Simulation summary

When stannite-type SnZnCu<sub>2</sub>S<sub>4</sub> (+0.8% (100) biaxial strain) is calculated with RPBE, the volume is 21.9 Å^3/atom. When unstrained SnZnCu2S4 (I-4) is measured, the volume is 20.02 Å³/atom (293 K, diffraction).
When InY<sub>4</sub>N<sub>5</sub> (space group R-3m) is calculated with r2SCAN, the electron effective mass m* is 0.36 m0.